Computed values

IrCo3 in #12
functional: DFT (PBEsol)
volume per atom: 11 A^3/atom

Sc3CoPt2 in #123, under an applied pressure of 12 GPa
functional: DFT (PBEsol)
volume per atom: 15 A^3/atom

α′-Ag3In in #221, under uniaxial strain of +1.2% in the [110] direction
functional: vdW-DF2
volume per atom: 22 A^3/atom
experiment: unstrained Ag3In (Pm-3m): volume 17.79 Å³/atom (diffraction)

BBr3 in P63/m, at 8 GPa
functional: HSE06+D3
volume per atom: 22 A^3/atom

Sc4RhPt2Ga in R-3m
functional: DFT (PBEsol)
volume per atom: 17 A^3/atom

MoPdB2 in Pnma
functional: DFT (PBEsol)
volume per atom: 10 A^3/atom

cubic ScPb2TaO6 in Fm-3m
functional: r2SCAN meta-GGA
volume per atom: 14 A^3/atom

Ti4CoAu8Al3 in #123, under an applied pressure of 8 GPa
functional: HSEsol
volume per atom: 15 A^3/atom

delafossite CuGaO2 in R-3m, -0.75% uniaxial strain along [11-20]
functional: PET-OMat-S (machine-learned potential)
volume per atom: 11 A^3/atom
experiment: unstrained CuGaO2 (R-3m): volume 11.32 Å³/atom (diffraction)

VAu3 in #194
functional: HSE06 hybrid DFT
remark: not the ground state
volume per atom: 17 A^3/atom

Bi2AsSe2 in #12, under an applied pressure of 2 GPa
functional: SCAN+rVV10
volume per atom: 26 A^3/atom

CuAgB2Se4 in #82, +1% (001) biaxial strain
functional: BEEF-vdW
volume per atom: 19 A^3/atom

rocksalt indium nitride in #225, -1.6% (001) biaxial strain
functional: SevenNet-l3i5 (machine-learned potential)
volume per atom: 13 A^3/atom
experiment: unstrained InN (P63mc): volume 15.39 Å³/atom (diffraction)

LaCe2Sn3Bi6 in C2/m, +1% uniaxial strain along [010]
functional: DFT (PBEsol)
volume per atom: 28 A^3/atom

sodium trichloride in #166
functional: MS1
volume per atom: 29 A^3/atom

Zn4InGaO7 in #194
functional: r2SCAN meta-GGA
volume per atom: 12 A^3/atom

A15 Cr3Ir
functional: mBEEF
volume per atom: 12 A^3/atom
experiment: volume 12.85 Å³/atom (diffraction)

CBrN in #59
functional: r2SCAN+D3(BJ)
volume per atom: 22 A^3/atom

NaBi2TaO6 in #146, R3 ordered phase, 100% dissimilar pairs
functional: r2SCAN meta-GGA
volume per atom: 14 A^3/atom

Zn7HgSe7Te in #156, under uniaxial strain of +1% in the [0001] direction
functional: PET-OMat-S (machine-learned potential)
volume per atom: 25 A^3/atom

FeCo3Ni4 in Immm, +0.8% biaxial strain in the (100) plane
functional: DFT (PBEsol)
volume per atom: 11 A^3/atom

Sn2Sb2O7 in C2/m
functional: r2SCAN meta-GGA
volume per atom: 14 A^3/atom

SrVAlS4 in #125
functional: DFT (PBEsol)
volume per atom: 23 A^3/atom

NbSn2Se2S4 in C2/m
functional: r2SCAN+D3(BJ)
volume per atom: 23 A^3/atom

Tl8Al in #139
functional: r2SCAN meta-GGA
volume per atom: 29 A^3/atom

Mo4Cr in #87
functional: PET-OMat-S (machine-learned potential)
volume per atom: 15 A^3/atom

BAsH5Br in #36
functional: r2SCAN+rVV10
volume per atom: 15 A^3/atom

C22H4F8O2 in #2, under an applied pressure of 4 GPa
functional: PET-MAD-S 1.6+D3(BJ) (machine-learned potential)
volume per atom: 9 A^3/atom
experiment: C22H4F8O2 (P-1) at ambient pressure: volume 11.08 Å³/atom (296 K, diffraction)

Sc2S2Se in R-3m
functional: DFT-LDA
volume per atom: 21 A^3/atom

LiNbOsSn in #216
functional: PET-OMAD-S (machine-learned potential)
volume per atom: 16 A^3/atom

Ru2Ni6Si3Ge in #6, -1% (100) biaxial strain
functional: DFT (PBEsol)
volume per atom: 12 A^3/atom

Ti5AgIn4 in #123
functional: SOGGA
volume per atom: 18 A^3/atom